First-principles data

(11$\bar{2}$0) MgN$_2$Ru surface [R3m, #160], 9.8 Å film | BLYP | conduction band minimum below the vacuum level: 3.5 eV
AgIn$_4$Ni [I422, #97] | DFT (LDA) | density of electronic states g(E) within roughly 0.4 eV on either side of the Fermi level: 0.448 states/eV per atom
ordered Ga$_{0.8}$Al$_{0.2}$As [Cm, #8], neutral native arsenic interstitial, 30-atom cell, from the pure elements | DFT-r2SCAN (remark: doubtful: it includes the strain energy of another functional's geometry) | E$_{form}$: 4.1 eV
F$_2$Sn [Fm$\bar{3}$m, #225] | DFT-PBEsol | atomic volume: 16 Å^3/atom; vs lab value: F2Sn (P212121): volume = 18.11 Å³/atom (diffraction)
H$_3$MnSn [Cmcm, #63] | DFT (LDA) | density of electronic states g(E) within roughly 0.2 eV on either side of the Fermi level: 0.295 states/eV per atom
AgGeSc [P$\bar{6}$2m, #189] | DFT-r2SCAN | density of electronic states g(E) within roughly 0.2 eV on either side of the Fermi level: 0.157 states/eV per atom
As$_3$Bi$_4$Ga$_4$In$_4$Sb [R3m, #160] | DFT-PBEsol | density of electronic states g(E) within roughly 0.4 eV on either side of the Fermi level: 0.148 states/eV per atom | ΔH$_{mix}$ relative to InGaSbBi (R3m) and InGaAsBi (R3m): -2.212 meV per atom
AgCrP$_2$Se$_6$ [C2, #5] | rev-vdW-DF2 | unit cell dimension a: 6.331 Å | b-axis lattice constant: 10.97 Å | lattice parameter c: 6.971 Å | density: 4.980 g cm⁻³ | mean nearest-neighbor separation: 2.327 Å | lattice parameter β (conventional cell): 106.7 °
CaSi$_2$ [P4$_3$32, #212], neutral calcium monovacancy, 24-atom cell | DFT (LDA) (remark: doubtful) | net magnetic moment of the simulation cell (spin only): 0.000 μB
NbW2O8 [Amm2] | DFT-PBE (remark: doubtful: the cell and its end members may not have kept one structure) | ΔH$_{mix}$ relative to W$_3$O$_8$ (Cmmm) and Nb$_3$O$_8$ (Cmmm): -82.45 meV per atom
In2AlP3 [Cc] | DFT (LDA) | calculated energy band gap: 1.4 eV
KMgP [Cmme, #67], neutral copper interstitial, under -4.5% of biaxial strain in the (110) plane (on the ordered crystal's own axes), 24-atom cell | DFT-r2SCAN | largest local magnetic moment (spin contribution): 0.071 μB
AuCu3-type In$_3$Y, neutral indium monovacancy, 32-atom cell, In-rich | DFT-PBEsol (remark: doubtful) | E$_{form}$: 1.1 eV
Al$_3$InS$_3$Sc$_2$Te$_6$, two-dimensional (2D) nanosheet | DFT-PBEsol (remark: doubtful: it includes the strain energy of another functional's geometry) | mixing enthalpy ΔH$_{mix}$ with respect to InAlSTe$_2$ and ScAlSTe$_2$ in the same 2D structure: 3.165 meV per atom
C54 Si$_2$Ti [Fddd, #70], substitutional manganese impurity at the titanium site, 1 in 12 | SevenNet-l3i5 (machine-learned potential) | substitution energy E$_{sub}$: 1.0 eV
BaCClHf [R3m, #160], neutral antisite chlorine on the carbon sublattice, 28-atom cell, from the pure elements | MACE-MPA-0 (machine-learned potential) | E$_{form}$: -1.2 eV
(010) ordered Ge$_{0.5}$Si$_{0.5}$O$_2$ surface [P2$_1$/c, #14], 4.3 Å film | DFT-PBEsol | surface energy γ: 1.1 J/m²
PtZnAl4 [I422], (100) surface, 6.1 Å film | DFT (LDA) | electron work function: 4.5 eV
In$_4$N$_3$P [P$\bar{4}$3m, #215], neutral native indium interstitial, 32-atom cell | DFT-r2SCAN | largest displacement magnitude among host-lattice atoms: 2.143 Å
hexagonal WC [P-6m2], under -3% of biaxial strain in the (0001) plane | DFT-PBE | unit cell dimension a: 2.836 Å | lattice parameter c: 2.881 Å; vs lab value: unstrained WC (hexagonal, P-6m2): a = 2.9, c = 2.8 Å
Re$_2$S$_6$W, two-dimensional (2D) nanosheet | DFT-PBEsol (remark: doubtful: the smearing may have much effect on the result) | magnetization M: 0.0 μB per atom
paraguanajuatite (Bi$_2$Se$_3$), two-dimensional (2D) nanosheet, 3 layers | DFT-PBE | average electron effective mass: 0.10 m0
BaTaS3 [P63/mmc], (10-10) surface, 5.9 Å film | PET-OMat-S (machine-learned potential) | surface energy γ: 0.2 J/m²
LuO$_3$Y [R3c, #161] | DFT-PBE (remark: doubtful) | reciprocal of the direction-averaged inverse hole effective mass: 1.971 m0